{"compound": "rhombohedral lanthanum cobaltite", "method": "r2SCAN+U", "cell volume per atom [Å³/atom]": 11.6, "measured": "LaCoO3 (Pm-3m): volume = 11.15 Å³/atom (diffraction)"}